Simulation summary

Crystal, Symmetry, System, experiment, Functional, Remark, Result
Sc2O, P63mc, -, -, DFT (r2SCAN), -, formation energy per atom -2.1 eV atom⁻¹
AsHSr, R3m, "biaxial ε_∥ = -1.5%, (0001) plane", -, vdW-DF-cx, -, atomic volume 21 Å3/atom
A15 IrNb3, -, "biaxial ε_∥ = -2.4%, (111) plane", unstrained IrNb3 (Pm-3n): volume = 16.92 Å³/atom (diffraction), DFT (r2SCAN), -, atomic volume 17 Å3/atom
barium copper hydride Ba2CuH6, I4/mmm, -, -, DFT (PBEsol), -, atomic volume 13 Å3/atom
AlNaS4Si, I-4, -, -, HSE06+BSE, -, E_b^exc of the direct-exciton ground state 0.812 eV; E_X (lowest bright state) 4.360 eV; n_BSE(589 nm) 2.266
intermetallic V5Ru2Fe, I4/mmm, under uniaxial strain of +2% in the [001] direction, -, DFT-LDA, -, electronic DOS in a window of about ±0.2 eV centered on the Fermi energy 0.928 states/eV per atom
tungsten manganese boride WMn2B4, Immm, "biaxial ε_∥ = +3%, (010) plane", -, MS-PBEl, -, magnetic moment per atom 0.5 μB/atom
CoCu2SiTe4, I-42m, -, -, DFT (r2SCAN), not the ground state, D_calc 5.785 g/cm³; average distance from each atom to its closest neighbor 2.557 Å; cell parameter a 5.937 Å; c-axis lattice parameter 11.80 Å; average distance from the Co site to its 4 nearest neighbors 2.597 Å